DFT results

In experiments on unstrained LaAlO3 (perovskite, R-3c), the band gap is 5.6 eV. Within GGA-PBEsol, rhombohedral perovskite lanthanum aluminate (+1.5% [112̄0] uniaxial strain) is found to have a calculated band gap of 3.68 eV.

SrCaCo₄As₄ (C2/m) was studied in GGA-PBE, where its density of states within about 0.2 eV of the Fermi level equals 0.668 states/eV per atom, its spin polarisation near the Fermi level equals 21.93 % and its largest spin moment on one atom equals 0.602 μB.

Within DFT-LDA, GaAl₂P₃ (Cc) ((010)-plane biaxial strain: +1.2%) is found to have a calculated band gap of 1.45 eV.

Within GGA-PBE, TiNbSiGe (Pmmm) (+1% [001] uniaxial strain) is found to have a density of states within about 0.2 eV of the Fermi level of 0.549 states/eV per atom.

SnSi₂Ge₃ (Cc) ((001)-plane biaxial strain: +0.75%) was studied in HSE06@PBE, where its calculated smallest direct gap equals 0.895 eV.

Within GGA-PBE, Co₄NiSn₁₀ (I4/mmm) is found to have a volume of 20.7 Å³ per atom.

Within GGA-PBE, Ba₂TiSnO₆ (Pmm2) is found to have a volume of 14.0 Å³ per atom.

MgY₂Te₄ (P6̄m2) ((0001)-plane biaxial strain: +2%) was studied in DFT-LDA, where its lowest optical phonon at the zone centre (negative if imaginary) equals 25.00 cm⁻¹.

Within mBJ, InLiH2F2 (R3m) is found to have a calculated band gap of 4.87 eV.

CsLiSO (P3m1) was studied in PBE+SOC (remark: doubtful), where its hole mass (harmonic mean over directions) equals 6.258 m_e.

A sheet of HfSTe (+2.4% equibiaxial in-plane strain) was studied in GGA-PBEsol, where its mean distance to the nearest neighbour equals 2.652 Å, its height between the outermost atoms equals 3.112 Å, its shortest distance from Hf to its first shell of neighbours equals 2.534 Å and its longest distance from Hf to its first shell of neighbours equals 2.534 Å.

Within GGA-PBE, RuMnGa₂ (P4/mmm) (at 6 GPa) (remark: doubtful) is found to have a net magnetic moment of 0.64 μB per atom.

Y₂CoAsO₇ (Imma) was studied in PBE+U, where its net magnetic moment equals 0.00 μB per atom.

InLiO (Pma2) was studied in rev-vdW-DF2, where its formation energy equals -1.29 eV per atom.

Within GGA-PBEsol, Ba2La2MnO6 (I4/mmm) is found to have a net magnetic moment of 0.36 μB per atom.

Within r2SCAN+D4, In₃GaAs₃Bi (Amm2) is found to have a bulk modulus of 53 GPa.

Within GGA-PBE, EuPdPtAs₂ (P4/nmm) is found to have a lattice constant a of 4.487 Å, a lattice constant c of 9.888 Å, a density of 10.06 g/cm³ and a mean distance to the nearest neighbour of 2.674 Å.

Within GGA-PBE, Fe₃SnSi (R3m) ((0001)-plane biaxial strain: +2%) is found to have a strain normal to the (0001) plane of -1.090 %.

Measurements on Ca4Sb2O (I4/mmm) find a volume of 25.53 Å³/atom (diffraction). Within SevenNet-l3i5 (machine-learned potential), anti-Ruddlesden-Popper Ca₄Sb₂O (I4/mmm) is found to have a volume of 25.9 Å³ per atom.

Within GGA-PBE, GeSi₅C₆ (P3m1) ((0001)-plane biaxial strain: -1.5%) is found to have a lowest optical phonon at the zone centre (negative if imaginary) of 116.0 cm⁻¹.

CuAlTi₂O₆ (R3) was studied in GGA-PBE, where its elastic constant C33 equals 280.8 GPa and its elastic constant C44 equals 63.47 GPa.

YCo₄Si (P6̄m2) was studied in GGA-PBE, where its volume equals 13.7 Å³ per atom.

bromine trifluoride (Cmc2₁) (uniaxial [001] strain of +3%, laterally clamped) was studied in r2SCAN+D3(BJ) (remark: doubtful), where its mean distance to the nearest neighbour equals 1.833 Å and its shortest distance from Br to its first shell of neighbours equals 1.766 Å.

When unstrained ZrSiS (tetragonal, P4/nmm) is measured, c = 8.07 Å and the density is 4.96 g/cm³ (calculated from X-ray cell). zirconium silicon sulfide (P4/nmm) (-0.8% [100] uniaxial strain) was studied in GGA-PBE, where its lattice constant c equals 8.193 Å, its density equals 4.902 g/cm³, its mean distance to the nearest neighbour equals 2.608 Å, its shortest distance from Si to its first shell of neighbours equals 2.502 Å, its longest distance from Si to its first shell of neighbours equals 2.820 Å and its mean transverse strain equals 0.211 %.

Measurements on unstrained SiO2 (P42/mnm) find a highest zone-centre phonon of 966.2 cm⁻¹ (Raman). SiO2 (P6322) (-1.2% biaxial strain in the (0001) plane) was studied in GGA-PBE (remark: without LO-TO splitting), where its highest zone-center phonon frequency equals 1229 cm⁻¹.

Within GLLB-SC, Li4SiGeO6 (Cm) (+1.2% uniaxial strain along [001]) (remark: doubtful: the differences between the cells may be largely numerical noise or rounding) is found to have a mean electron effective mass of 0.65 electron masses.

SnCd₂Se₃ (I4/mmm) ((100)-plane biaxial strain: -1.2%) was studied in PW91, where its density of states within about 0.2 eV of the Fermi level equals 0.162 states/eV per atom.

Within r²SCAN, Mg4SSe3 (Pm) (-3.6% uniaxial strain along [001], other dimensions held) is found to have a calculated smallest direct gap of 3.561 eV.

Within LAK, ordered Mg₀.₇₅Zn₀.₂₅O (Pm3̄m) (remark: doubtful: it includes the strain energy of another functional's geometry) is found to have a formation energy of -2.67 eV per atom.

A sheet of TaWS₄ was studied in GGA-PBEsol, where its formation energy equals -0.99 eV per atom.

A sheet of ordered W₀.₅Mo₀.₅O₃ (uniaxial ε = +1% along the shortest lattice translation) was studied in GGA-PBE, where its calculated smallest direct gap equals 2.163 eV.

Within GGA-PBE, Cu₂GaAlO₄ (P3̄m1) (remark: doubtful) is found to have a hole mass (harmonic mean over directions) of 4.228 m_e.